{"compound": "LuSBr", "space_group": "Pmmn", "method": "DFT-HSE06", "calculated min. direct gap [eV]": 3.84}
{"compound": "K2HgI4", "space_group": "P-4m2", "method": "DFT-HSE06", "calculated min. direct gap [eV]": 1.68, "theoretical density [g/cm3]": 3.90, "energy relative to competing phases [meV per atom]": 54, "expt.": "K2HgI4 (phase not stated): density 4.29 g/cm³ (298 K)"}
{"compound": "CsAsO2", "space_group": "C2/c", "method": "DFT-HSE06", "calculated min. direct gap [eV]": 4.00}
{"compound": "WSCl4 (tungsten thiotetrachloride)", "space_group": "I4", "method": "DFT-HSE06", "calculated min. direct gap [eV]": 3.01}
{"compound": "GaAl2AsS3", "space_group": "Cm", "method": "DFT-HSE06", "calculated min. direct gap [eV]": 2.22}
{"compound": "Ba2AsBr", "space_group": "R-3m", "method": "DFT-HSE06", "calculated min. direct gap [eV]": 1.78}
{"compound": "RbCa2RhH8", "space_group": "P-3m1", "method": "DFT-HSE06", "calculated min. direct gap [eV]": 3.17}
{"compound": "half-Heusler LiMgAs", "method": "DFT-HSE06", "calculated min. direct gap [eV]": 2.50}
{"compound": "Cu3HgTeI3", "space_group": "C222_1", "method": "DFT-HSE06", "calculated min. direct gap [eV]": 1.81}
{"compound": "Zn2P2O7", "space_group": "C2/c", "method": "DFT-HSE06", "calculated min. direct gap [eV]": 6.01}
{"compound": "Cs3SbSe4", "space_group": "Cmc21", "method": "r2SCAN+rVV10", "calculated min. direct gap [eV]": 2.08}
{"compound": "spinel sodium molybdate", "method": "DFT-HSE06", "calculated min. direct gap [eV]": 6.01, "expt.": "optical gap 4.57 eV (absorption edge from [F(R)hv]^2 plot, UV-Vis diffuse reflectance)"}
{"compound": "LiCl (lithium chloride)", "space_group": "P6_3/mmc", "method": "DFT-HSE06", "calculated min. direct gap [eV]": 7.74, "expt.": "LiCl (Fm-3m): band gap 9.4 eV"}
{"compound": "Mg4GeS5", "space_group": "I4", "method": "DFT-r2SCAN", "calculated min. direct gap [eV]": 2.03}
{"compound": "CaZn2O3", "space_group": "Cmc2_1", "method": "DFT-HSE06", "calculated min. direct gap [eV]": 3.46, "theoretical density [g/cm3]": 4.51, "energy relative to competing phases [meV per atom]": 35}
{"compound": "GeSiO4", "space_group": "I41md", "method": "DFT-r2SCAN", "calculated min. direct gap [eV]": 4.02}